Computed values

LDA run on tetragonal SrSnO3 [I4/mcm], external pressure of 1.5 GPa finished: volume = 12.9 Å3/atom; vs experiment: SrSnO3 (Pnma) at ambient pressure: volume 13.07 Å³/atom (diffraction)